First-principles data

We ran r2SCAN on YFe$_2$Si$_3$ (P-3m1, #164) and found that its net spin moment is 0.00 μB per atom. When MgSiP$_2$ (magnesium silicon diphosphide) (Pna2$_1$, #33) is calculated with HSE06, the E$_f$ is -0.50 eV per atom. When a neutral S vacancy in Ca12Mg6Sb4As2S9 (C2/m) is calculated with r2SCAN+rVV10, the net magnetic moment of the vacancy supercell relative to the pristine supercell is 0.00 μ_B. We ran r2SCAN+rVV10 on SbO(SO4)F (P21/c) and found that its splitting between the lowest and next conduction bands at the conduction band minimum is 0.64 eV, its minimum VB1–VB2 splitting over states near the VBM is 0.00 eV, its hole effective mass in the lightest direction is 8.63 m_e, its largest principal effective mass of holes is 40.29 m_e, its magnitude of the exchange splitting of the valence band edge is 0.00 eV and its splitting between the top two valence bands at the VBM is 0.12 eV. We ran r2SCAN on ScTaGe (Pnma, #62) and found that its ρ is 8.83 g/cm³, its energy above the lowest-energy combination of other phases is 96 meV/atom, its cohesion energy is 5.86 eV per atom and its DOS at E$_F$ is 0.70 per eV per atom. When the (112) surface of SrAgGa6 (P4/mmm) is calculated with r2SCAN, the surface formation energy is 0.86 J/m^2. We ran r2SCAN+rVV10 on Ca$_2$MgTe$_3$ (Cmc2$_1$, #36) and found that its bulk modulus B$_0$ is 44 GPa. We ran r2SCAN on TaNb$_2$Re$_3$ (P-3m1, #164) and found that its E$_f$ is -0.41 eV per atom. We ran r2SCAN on K$_2$Ca(SO$_4$)$_2$ (R-3m, #166) and found that its ρ is 3.01 g/cm³, its energy above the lowest-energy combination of other phases is 4 meV/atom and its cohesion energy is 4.70 eV per atom. We ran r2SCAN on K$_2$Cu$_2$ThS$_4$ (C2/m, #12) and found that its modulus of rigidity is 21 GPa and its E-modulus is 54 GPa. When a (10-14)-oriented surface of Hf$_2$Ti (P6$_3$/mmc, #194) (slab: large) is calculated with r2SCAN, the chlorine adsorption energy calculated with the r²SCAN functional is -2.87 eV, the ΔE_OH* (r2SCAN) is -2.64 eV and the r2SCAN adsorption energy of Cl relative to that of OH is -0.23 eV. When Ba$_{12}$TiO$_8$(O$_2$)$_6$ (P4/nmm, #129) is calculated with HSE06, the calculated electronic band gap is 2.94 eV. When PbMn$_4$O$_7$(SeO$_3$) (P1, #1) is calculated with r2SCAN+U+rVV10, the modulus of rigidity is 27 GPa and the E-modulus is 70 GPa. When Rb$_4$NaTiWO$_3$F$_9$ (Pm, #6) is calculated with r2SCAN, the calculated minimum direct band gap is 3.78 eV and the calculated electronic band gap E$_g$ with SOC included is 3.69 eV. When Li$_2$MoO$_4$ (lithium orthomolybdate) (R-3, #148) is calculated with DD-r2SCANH with spin-orbit coupling, the E$_g$^dir − E$_g$ (DD-r2SCANH) is 0.05 eV. When Rh$_2$ZnTe (Fm-3m, #225) is calculated with r2SCAN, the cell volume per atom is 15.6 Å3/atom. We ran HSE06 on Cu$_2$GaAlO$_4$ (C2/c, #15) and found that its cell volume per atom is 10.5 Å3/atom. When ZnV$_2$O$_4$(OH)$_2$ (Pnma, #62) is calculated with r2SCAN, the cell volume per atom is 9.4 Å3/atom. When ThSe2 (Pnma) is calculated with r2SCAN+rVV10, the net spin moment is 0.00 μB per atom. We ran r2SCAN+rVV10 on HgZn$_6$O$_7$ (C2, #5) and found that its modulus of rigidity is 32 GPa and its E-modulus is 88 GPa. We ran r2SCAN on KGaSe$_2$ (C2/c, #15) and found that its net spin moment is 0.00 μB per atom. When Zr3Ti4Al13 (P4/mmm) is calculated with r2SCAN (remark: the magnetic order is undecided), the net spin moment is 0.06 μB per atom. We ran r2SCAN+rVV10 on kyanite (Al2SiO5) (P-1) and found that its cell volume per atom is 9.1 Å3/atom. Experimentally, it has a volume of 9.19 Å³/atom (diffraction). We ran r2SCAN on Ca$_3$N$_2$ (tricalcium dinitride) (P-1, #2) and found that its net spin moment is 0.00 μB per atom. When LiGaTe$_2$ (lithium gallium ditelluride) (Pna2$_1$, #33) is calculated with r2SCAN, the cell volume per atom is 30.2 Å3/atom. When AgHg$_2$BSe$_4$ (I-4, #82) is calculated with r2SCAN+rVV10, the net spin moment is 0.00 μB per atom. When a (0001)-oriented surface of Ca$_6$HgSn$_2$Te$_9$ (P-31m, #162) is calculated with r2SCAN, the ionisation energy is 5.06 eV. When a (0001)-oriented surface of Zr$_3$InC$_2$Sb (R3m, #160) is calculated with PBEsol, the surface formation energy is 0.40 J/m^2. We ran r2SCAN on KTl$_3$Zn$_2$B$_4$O$_{10}$ (P-1, #2) and found that its calculated electronic band gap is 3.34 eV. We ran r2SCAN on Ac$_2$InO$_2$ (I4/mmm, #139) and found that its modulus of rigidity is 29 GPa and its E-modulus is 73 GPa. We ran r2SCAN+U+rVV10 on Ti(OH)$_4$ (Fdd2, #43) and found that its modulus of rigidity is 51 GPa and its E-modulus is 124 GPa. When GeS$_2$ (germanium disulphide) (I2$_1$2$_1$2$_1$, #24) is calculated with r2SCAN+rVV10, the net spin moment is 0.00 μB per atom.